1. Rb4HgP2 (space group R-3m): DFT-PBEsol elastic-constant Debye temperature TD 141.3 K
2. CaPdAl (space group P4/nmm): DFT-PBEsol intrinsic resistivity at 300 K 13.3 micro-ohm cm
3. L12 Ni3Ge (space group Pm-3m), +0.8% uniaxial strain along [111]: DFT-HSE06 (remark: without LO-TO splitting) maximum zone-center phonon frequency (no LO-TO splitting) 299 cm⁻¹
4. Ag2PSe4 (space group I-42m): DFT-PBEsol (remark: doubtful: it relaxed to a cell whose proportions differ from the given one's by over 8%) softest optical mode frequency at q = 0 (negative if unstable) 30.82 cm⁻¹
5. LaAlS2 (space group P21/m): DD-r2SCANH calculated electronic band gap 1.42 eV
6. HfGa2 (space group Cmcm): DFT-HSE06 volume per atom 18.0 Å^3/atom [lab value: HfGa2 (I41/amd): volume 17.36 Å³/atom (diffraction)]
7. TiIrZnCu (space group F-43m): DFT-PBEsol N(E) within ~0.2 eV of EF 0.898 states/eV per atom, ⟨vF⟩ 3.303 10⁵ m/s
8. Mg4SSe2Te (space group P-4m2): DFT-PBEsol volume per atom 26.8 Å^3/atom
9. ZnNi5V4O16 (space group C2/m): DFT-HSE06 volume per atom 10.8 Å^3/atom
10. MgTiZn (space group P4/nmm): DFT-PBEsol N(E) within ~0.2 eV of EF 0.674 states/eV per atom, VRH shear modulus G 44.27 GPa, Young's modulus (Voigt–Reuss–Hill average) 109.6 GPa, c11 101.8 GPa, c12 54.27 GPa, c13 51.44 GPa
11. MoSiGe (space group P3212): optB88-vdW ΔEf -0.14 eV atom⁻¹
12. TiNiCuAl (space group F-43m): DFT-HSE06 (remark: without LO-TO splitting) maximum zone-center phonon frequency (no LO-TO splitting) 310 cm⁻¹